Calculated properties

With DFT (PBE), we obtain for GeF2 in P212121, No. 19 (+3% [001] uniaxial strain) a calculated electronic band gap of 4.10 eV. Calculations on In4N3P in P3m1, No. 156 with PW91 yield a calculated electronic band gap of 0.00 eV. As measured, Ga2PAs (alloy, F-43m) has a band gap of 2.0 eV (300 K). With DFT (PBE), we obtain for Ga2PAs in P3m1, No. 156 a calculated electronic band gap of 0.70 eV. Calculations on RhPtCo3Al10 in Pm, No. 6 (under biaxial strain of +0.75% in the (001) plane) with DFT (PBEsol) yield a calculated electronic band gap of 0.00 eV. Calculations on Hf3GeO8 in P-43m (+2% biaxial strain in the (111) plane) with HSE06@PBE yield a calculated electronic band gap of 6.13 eV. With GLLB-SC, we obtain for MgCdZn2Te4 in Cm, No. 8 (under biaxial strain of +1.5% in the (001) plane) a calculated electronic band gap of 2.00 eV. Calculations on Li2BiPF12 in P-1, No. 2 with DFT (PBEsol) yield a calculated electronic band gap of 2.28 eV. With DFT (PBEsol), we obtain for Pb3ZrTi2O9 in Pmm2, No. 25 (-4.5% (010) biaxial strain, out-of-plane dimension fixed) a calculated electronic band gap of 1.86 eV. Calculations on Bi2WO6 in Aea2, No. 41 with PBE0@PBE yield a calculated electronic band gap of 3.83 eV. With optB88-vdW, we obtain for MgHgI4 in P-4m2, No. 115 a calculated electronic band gap of 1.83 eV. With GW (G₀W₀@PBEsol), we obtain for TiGeO4 in Cmmm, No. 65 a calculated electronic band gap of 2.81 eV. With DFT (PBEsol), we obtain for HfTiSi2O8 in Pmmm, No. 47 a calculated electronic band gap of 1.55 eV.